Compound; Symmetry; System; Method; Remark; Calculated VBM–CBM gap [eV]; experiment
LiNbO3-type ZnTiO3; R3c; -1.6% uniaxial strain along [1-100]; DD-RSH-CAM; -; 5.8; unstrained ZnTiO3 (R-3): band gap = 3.1 eV
Co₃RuPd₄Si₄; I-42m, no. 121; -; BEEF-vdW; -; 0.0; -
In2GaPSb2; Cm; -; hybrid DFT (HSE06); -; 0.6; -
BaAl₂; Fd-3m, no. 227; -; WC; -; 0.0; -
Ba₃Y₄O₉; R-3, no. 148; -; hybrid DFT (HSE06); -; 5.0; Ba3Y4O9 (R3): band gap = 5.59 eV (powder, diffuse reflectance)
GeSi3; P2/m; -0.5% biaxial strain in the (010) plane; GFN1-xTB (tight binding); doubtful: the gap is so narrow that the bands may be crossed or inverted; 0.1; -
CsNbCl₆; R-3, no. 148; at 2 GPa; DFT (r2SCAN); -; 2.5; -
ZrAu₄; I4/m, no. 87; -; hybrid DFT (HSE06); -; 0.0; -
Hg₂ZnSSe₂; Imm2, no. 44; -; HISS+SOC; -; 0.9; -
Mg₂Ge₂PBi₃; C2, no. 5; +2.25% shear strain between [001] and [010]; M11; doubtful; 3.8; -
L21 MnCu₂Al; -; -; r2SCAN+SOC; -; 0.0; band gap = 0 eV (Heusler, metallic, no gap)
Sc₄SiSe₃; I4/mmm, no. 139; +2% uniaxial strain along [100], other dimensions held; hybrid DFT (HSE06); -; 0.0; -
BiTeF; P6₃mc, no. 186; -1% biaxial strain in the (0001) plane; PBE0-1/3+SOC; doubtful: the step to a band edge, which was taken from another method's bands, may not hold here; 2.2; -
Ir₂PtNi; I-4m2, no. 119; -; DFT (LDA); -; 0.0; -
Ga7N2P2As3; R3m; -; hybrid DFT (HSE06); -; 0.0; -
MgPbSSe; R3m, no. 160; -; ωB97X; -; 5.2; -
ordered SnS₀.₂Se₀.₄Te₀.₄; I4mm, no. 107; on the lattice of Pb5SSe2Te2; hybrid DFT (HSE06); -; 0.6; -
Mn₃Mg₂STe₄; R3m, no. 160; -; hybrid DFT (HSE06); not the ground state; 1.5; -
Ag₂Si; R-3m, no. 166; on the lattice of Li2Si; HISS; -; 0.0; -
Sn₄S₅; I4/m, no. 87; +1.2% biaxial strain in the (110) plane; hybrid DFT (HSE06); -; 0.0; -
Ga₃AlAsBi₃; Pmm2, no. 25; on the lattice of Ga3AlAsSb3; hybrid DFT (HSE06); -; 0.0; -
Rb4HCl2Br; P2/m; +0.5% uniaxial strain along [100]; B1WC; -; 4.6; -
CdZnGe2As4; I-4; -; hybrid DFT (HSE06); -; 0.7; -
MgAlBF₈; Cm, no. 8; -; DFT (LDA); -; 6.9; -
Ti₅Cr; P-1, no. 2; -; hybrid DFT (HSE06); -; 0.0; -
ordered AlSI₀.₅Br₀.₅; Cm, no. 8; +2.4% shear strain between [010] and [100]; HSE06+D3; -; 2.8; -
Co₃IrGeSi₃; R3, no. 146; -; hybrid DFT (HSE06); -; 0.0; -
CuAg2C3N3S3; Cm; +3.6% biaxial strain in the (001) plane; DFT (PBEsol); -; 1.9; -
Ta₃Ti₂CN₄; P3m1, no. 156; -; DFT (PBEsol); -; 0.0; -
Rh₂PtNiAl₄; R-3m, no. 166; +4.5% shear strain between [1-100] and [0001]; HSEsol; -; 0.0; -
ordered In₀.₅Ga₀.₅N; P-4m2, no. 115; -; hybrid DFT (HSE06); -; 1.4; In0.5Ga0.5N (alloy, wurtzite, P63mc): band gap = 1.75 eV (film, 295 K, optical absorption)
SrAg₅; F-43m, no. 216; -; OFR2; -; 0.0; -